Simulation summary

- Ba2TiRuO6 (P4/mmm), P4/mmm order with 67% unlike pairs: DFT-r2SCAN volume per atom 12.7 A^3/atom
- Mg₂GeO₄ (No. 227), at 10 gigapascals: r2SCAN+D3(BJ) calculated energy band gap 4.50 eV [expt.: Mg2GeO4 (spinel, Fd-3m): optical gap 5.1 eV (film, spectroscopic ellipsometry)]
- LaSnSbO₆ (No. 163): DFT-PBEsol volume per atom 14.2 A^3/atom
- Ca2Ni3CuSiGe (P3m1): AM05 volume per atom 17.1 A^3/atom
- C12H12Br4CuN2 (P-1), +0.8% biaxial strain in the (100) plane: r2SCAN+D3(BJ) (remark: doubtful: a missing or small moment may come from starting with too little spin, or none) DOS within ~0.4 eV of EF 0.086 states/eV per atom
- Sr₂FeCuP₂ (No. 187): DFT-PBEsol (remark: not the ground state) lowest q = 0 optical phonon frequency ν_opt (minus sign if imaginary) 88.45 1/cm
- Sc5CuSe6S2 (R3m), +1% biaxial strain in the (0001) plane, other dimensions held: DFT-r2SCAN calculated lowest direct bandgap 1.192 eV
- NbTiN (No. 129): DFT-r2SCAN E_form -0.95 eV/atom
- Sn4S3Te (Amm2), -0.8% biaxial strain in the (100) plane: mBEEF volume per atom 27.1 A^3/atom
- K₃AuGe₄ (No. 59): DFT (LDA) volume per atom 28.0 A^3/atom [expt.: volume 30.13 Å³/atom (diffraction)]
- Pb₂CdSnTe₄ (No. 66), +0.8% strain applied along the [100] axis: DFT-HSE06 calculated energy band gap 0.00 eV
- HfTiVTe₆ (No. 156), +0.8% (0001) biaxial strain: HSE06+D3(BJ) calculated energy band gap 0.00 eV
- Ni₃Se₄ (No. 227): WC DOS within ~0.4 eV of EF 0.651 states/eV per atom
- CTe₂ (No. 64): optB88-vdW volume per atom 34.6 A^3/atom
- GaN (P42/mnm): DFT-r2SCAN average electron effective mass 0.19 mₑ [expt.: GaN (phase not stated): electron mass 0.2 m_e (isotropic, conduction band minimum)]
- Pb₃STe₂ (No. 71), +3% (010) biaxial strain: AM05 calculated lowest direct bandgap 0.503 eV
- Y3MnAl3Ga2 (P-62m): MACE-MPA-0 (machine-learned potential) volume per atom 20.2 A^3/atom
- NaCoC₄O₄ (No. 119): DFT-PBEsol E_form -0.76 eV/atom
- Mg₄CuGa (No. 97), at 6 gigapascals: DFT-PBEsol volume per atom 17.2 A^3/atom
- Pt₂SnGeSe₂ (No. 4), -3% (001) biaxial strain: DFT-r2SCAN strain energy per atom 32.52 meV atom⁻¹, mean in-plane stress σ∥ (positive = tensile) -9.039 GPa
- CrRh₂Pb (No. 139): optB88-vdW DOS within ~0.4 eV of EF 0.635 states/eV per atom, maximum spin magnetic moment on a single atom 2.934 μ_B
- NaIrS₂ (No. 164): DFT-PBEsol C13 40.57 GPa, C33 96.14 GPa, C44 26.99 GPa, Voigt-Reuss-Hill Poisson ratio ν_VRH 0.279, longitudinal sound speed in the polycrystalline material 4.498 km/s, polycrystalline transverse sound velocity 2.490 km/s
- Fe₄Co₃MnB₄ (No. 38): PET-OMat-S (machine-learned potential) E_form -0.30 eV/atom
- TaS₂ (No. 14): DFT-r2SCAN E_form -1.09 eV/atom [expt.: TaS2 (phase not stated): formation enthalpy -84.6 kcal/mol, or -1.22 eV/atom (298 K)]